First-principles data

Calculations on a 2D sheet of Al2InGaTeSe3 with PBE0@PBE (remark: doubtful) yield an ionization potential (IP) of 6.55 eV.
With WC, we obtain for SrAu5 (P6/mmm) (+1.5% uniaxial strain along [0001], other dimensions held) a N(E) within ~0.2 eV of E_F of 0.330 states/eV per atom.
With PBEsol, we obtain for Ta4Ti3C7 (Cm) (-1% biaxial strain in the (001) plane) a largest C–ligand distance in the first coordination shell of 2.225 Å and a (001) out-of-plane strain of 0.594 %.
Calculations on MoSSe (P-6m2) with LDA (remark: doubtful) yield an average electron effective mass of 0.61 m_0.
Calculations on Cs4MnNi3F12 (R-3m) with r2SCAN (remark: doubtful) yield an average electron effective mass of 8.10 m_0.
With PBEsol, we obtain for CoAg2Cu (Ama2) (-2% uniaxial strain along [010]) a largest Cu–ligand distance in the first coordination shell of 2.935 Å and an average Poisson strain of 0.765 %.
Calculations on NbWSi4 (C2/m) (-1.5% uniaxial strain along [010]) with PET-OMAD-S (machine-learned potential) yield a V/N of 13.8 A^3/atom.
Calculations on HfTi2VO8 (Pm) with PET-OMat-S+D3(BJ) (machine-learned potential) (remark: without LO-TO splitting) yield a top zone-centre optical mode of 808 cm⁻¹.
When unstrained SnO (litharge type (B10), P4/nmm) is measured, a = 3.796 Å. When unstrained SnO (tetragonal, P4/nmm) is measured, the density is 6.45 g/cm³ (298 K). Calculations on tetragonal SnO (+3.6% biaxial strain in the (001) plane) with PBE+D3(BJ) yield a unit cell dimension a of 3.975 Å, a c lattice constant of 4.631 Å, a mass per unit volume of 6.114 g cm⁻³, a mean distance to the closest neighbouring atom of 2.276 Å, a minimum distance from O to its nearest neighbors of 2.276 Å and a largest O–ligand distance in the first coordination shell of 2.276 Å.
Calculations on AgCu3O2 (R-3m) (at 8 GPa) with GW (G0W0 from PBE) (remark: doubtful: the step to a band edge, which was taken from another method's bands, may not hold here) yield a calculated band gap of 1.21 eV.
Calculations on TiMnSi2 (Pmn21) with PW91 yield a magnetization M of 0.23 Bohr magnetons per atom.
Calculations on WMo2Si6 (C222) (-0.5% biaxial strain in the (010) plane) with PBE yield a calculated band gap of 0.00 eV.
With WC, we obtain for ordered Ge0.5Si0.5O2 (Cmmm) (+0.75% uniaxial strain along [100]) a calculated band gap of 3.01 eV.
Calculations on BaSrMn2O6 (P-6m2) (spins alternating (0001) planes) with PBEsol yield a V/N of 12.7 A^3/atom.
Calculations on Fe3Ni5 (Pmm2) (+1% biaxial strain in the (001) plane, other dimensions held) with LDA yield a magnetization M of 1.37 Bohr magnetons per atom.
With Stillinger-Weber (force field), we obtain for a 2D sheet of ordered W0.5Mo0.5S2 (+2% biaxial strain in its plane) a strain-induced change in total energy of 9.688 meV per atom and a mean in-plane 2D stress (positive = tensile) of 2.619 N/m.
With LDA, we obtain for Hg6Si2O7 (C2/m) an average electron effective mass of 0.66 m_0.
With LDA, we obtain for Ti3W3Al2C4 (P-3m1) a N(E) within ~0.4 eV of E_F of 0.355 states/eV per atom.
With PBE, we obtain for PbCu2 (I4/mmm) an enthalpy of formation of 0.27 eV per atom.
With PBE, we obtain for NaPF6 (Fm-3m) a Hill-averaged shear modulus G_H of 13.89 GPa, a polycrystalline Young's modulus (Hill) of 36.32 GPa, a second-order elastic constant C11 of 71.42 GPa, a second-order elastic constant C12 of 11.43 GPa and a second-order elastic constant C44 of 7.81 GPa.
With PBE, we obtain for LaBiAl2O6 (I-42m) a calculated band gap of 2.55 eV.
With RPBE, we obtain for a sheet of BN a wavenumber of the lowest-lying optical phonon at the Brillouin zone centre (negative if imaginary) of 776.0 cm⁻¹.
With PET-OMAD-S (machine-learned potential), we obtain for Ba3ZrTi2O9 (Amm2) a V/N of 13.2 A^3/atom.
Calculations on NbZrO4 (P-4m2) (+2.4% biaxial strain in the (001) plane, other dimensions held) with PBEsol yield a strain-induced change in total energy of 22.52 meV per atom and a mean in-plane stress (negative in compression) of 13.86 GPa.
As measured, SiO2 (alpha quartz, P3121) has a formation enthalpy of -910.94 kJ/mol. Calculations on SiO2 (P6222) with PBE (remark: doubtful: it includes the strain energy of another functional's geometry) yield an enthalpy of formation of -2.76 eV per atom.
With PW91, we obtain for Mn2CoNi (Pmmm) (at 4 GPa) a calculated band gap of 0.00 eV.
As measured, TiB2 (P6/mmm) has a volume of 8.55 Å³/atom (diffraction). With PBEsol, we obtain for AlB2-type TiB2 a V/N of 8.4 A^3/atom.
Calculations on Zr3CN (R3c) with LDA (remark: doubtful: it includes the strain energy of another functional's geometry) yield an enthalpy of formation of -1.23 eV per atom.
Calculations on ordered Mg0.375Zn0.625O (Pm) with PBE yield an enthalpy of formation of -1.87 eV per atom.
Calculations on Sr2PbSnO6 (Fm-3m) with r2SCAN yield a mass per unit volume of 6.937 g cm⁻³, a mean distance to the closest neighbouring atom of 2.220 Å, a unit cell dimension a of 8.300 Å and an average of the 6 shortest interatomic distances from the Pb site of 2.119 Å.
With SevenNet-0 (machine-learned potential), we obtain for RuCoNi2Si8 (R3m) an enthalpy of formation of -0.42 eV per atom.
Calculations on Ta2Zr4CN5 (P3m1) (on the lattice of Ta2Mo4CN5) with r2SCAN yield a mean distance to the closest neighbouring atom of 2.174 Å and an average of the 6 shortest interatomic distances from the Zr site of 2.231 Å.